{"formula": "B2TaNbO8", "sg": "I-4m2", "case": "+1% uniaxial strain along [110]", "xc": "MACE-MPA-0 (machine-learned potential)", "atomic volume [A^3/atom]": 9.2}
{"formula": "WMoSe4", "sg": "P-6m2", "case": "-0.75% uniaxial strain along [0001]", "xc": "PBE+D3(BJ)", "atomic volume [A^3/atom]": 19.7}
{"formula": "K4SnS4", "sg": "P-43m", "case": "-0.75% biaxial strain in the (001) plane", "xc": "GGA-PBE", "atomic volume [A^3/atom]": 31.3}
{"formula": "ReSSe", "sg": "P-3m1", "xc": "LDA", "atomic volume [A^3/atom]": 17.5}
{"formula": "In4NPAs2", "sg": "R3m", "case": "-3% uniaxial strain along [0001]", "xc": "LDA", "atomic volume [A^3/atom]": 23.3}
{"formula": "LiInSe2", "sg": "Pna21", "case": "-2% biaxial strain in the (010) plane", "xc": "GGA-PBEsol", "atomic volume [A^3/atom]": 25.5}
{"formula": "In2PAs", "sg": "Pm", "case": "Pm order with 44% unlike pairs", "xc": "GFN1-xTB (tight binding)", "atomic volume [A^3/atom]": 27.3}
{"formula": "YSc4N5", "sg": "R-3m", "xc": "GGA-PBEsol", "atomic volume [A^3/atom]": 11.7}
{"formula": "Nb2O5", "sg": "Cmcm", "xc": "PBE+D3(BJ)", "atomic volume [A^3/atom]": 14.1, "experimental value": "Nb2O5 (C2/c): volume = 11.91 Å³/atom (diffraction)"}
{"formula": "marcasite FeTe2", "xc": "MACE-MPA-0 (machine-learned potential)", "atomic volume [A^3/atom]": 20.6, "experimental value": "volume = 21.44 Å³/atom (diffraction)"}
{"formula": "Ti2CNb", "sg": "R-3m", "case": "at 2 GPa", "xc": "GGA-PBE", "atomic volume [A^3/atom]": 14.3}
{"formula": "ScInAl2N4", "sg": "P3m1", "case": "-3% biaxial strain in the (10-10) plane", "xc": "CHGNet 0.3.0 (machine-learned potential)", "atomic volume [A^3/atom]": 12.6}
{"formula": "AuNiPdSn", "sg": "P3m1", "case": "-2% biaxial strain in the (11-20) plane", "xc": "PET-OMat-S (machine-learned potential)", "atomic volume [A^3/atom]": 18.4}
{"formula": "TaNbAsP", "sg": "Imm2", "case": "at 2.5 GPa", "xc": "GGA-PBE", "atomic volume [A^3/atom]": 16.6}
{"formula": "PbSiC2", "sg": "P3m1", "xc": "PET-MAD-S 1.6 (machine-learned potential)", "atomic volume [A^3/atom]": 14.2}
{"formula": "NiCuIn", "sg": "P63/mmc", "xc": "PET-OMat-S (machine-learned potential)", "atomic volume [A^3/atom]": 14.6}
{"formula": "CsRbTiBr3I3", "sg": "C2", "xc": "GGA-PBEsol", "atomic volume [A^3/atom]": 36.5}
{"formula": "tetragonal KNbO3", "xc": "MACE-MPA-0 (machine-learned potential)", "atomic volume [A^3/atom]": 13.7, "experimental value": "volume = 12.98 Å³/atom (diffraction)"}
{"formula": "Ag4ClI3", "sg": "P3m1", "xc": "PBE+D3(BJ)", "atomic volume [A^3/atom]": 29.3}
{"formula": "Pb4C3Ge", "sg": "P-4m2", "case": "-1% biaxial strain in the (001) plane", "xc": "GGA-PBEsol", "atomic volume [A^3/atom]": 21.3}
{"formula": "open-framework Si (Si24)", "sg": "Cmcm", "xc": "LDA", "atomic volume [A^3/atom]": 21.5, "experimental value": "Si (Fd-3m): volume = 20.02 Å³/atom (298 K, diffraction)"}
{"formula": "CuCrAsBr", "sg": "R3m", "xc": "PET-OMat-S (machine-learned potential)", "atomic volume [A^3/atom]": 20.7}
{"formula": "wurtzite HgTe", "xc": "MACE-MPA-0 (machine-learned potential)", "atomic volume [A^3/atom]": 37.1, "experimental value": "HgTe (F-43m): volume = 33.50 Å³/atom (diffraction)"}
{"formula": "Heusler MnFe2Al", "sg": "Fm-3m", "xc": "PET-OMat-S (machine-learned potential)", "remark": "not the ground state", "atomic volume [A^3/atom]": 11.5}
{"formula": "SrCd3F8", "sg": "Pm-3m", "case": "at 8 GPa", "xc": "GGA-PBEsol", "atomic volume [A^3/atom]": 12.9}
{"formula": "BiNiO3", "sg": "R3c", "case": "-0.8% biaxial strain in the (0001) plane", "xc": "MACE-MPA-0 (machine-learned potential)", "remark": "doubtful: it relaxed to a cell whose proportions differ from the given one's by over 8%", "atomic volume [A^3/atom]": 12.6}
{"formula": "GeSiO4", "sg": "Cmmm", "xc": "GGA-PBEsol", "atomic volume [A^3/atom]": 8.7}
{"formula": "RuNiGe4", "sg": "R-3m", "xc": "GGA-PBE", "atomic volume [A^3/atom]": 16.9}
{"formula": "MgAl3", "sg": "Cmmm", "case": "+1.5% biaxial strain in the (001) plane", "xc": "GGA-PBEsol", "atomic volume [A^3/atom]": 17.8}
{"formula": "HfCu5", "sg": "F-43m", "case": "at 10 GPa", "xc": "GGA-PBE", "atomic volume [A^3/atom]": 12.7}
{"formula": "Pt2NiAg2Cu7", "sg": "Pmmm", "case": "-2.4% biaxial strain in the (001) plane", "xc": "EAM (force field)", "atomic volume [A^3/atom]": 12.7}
{"formula": "In2Al5", "sg": "C2/m", "case": "+0.5% biaxial strain in the (100) plane", "xc": "PET-OMAD-S (machine-learned potential)", "atomic volume [A^3/atom]": 19.4}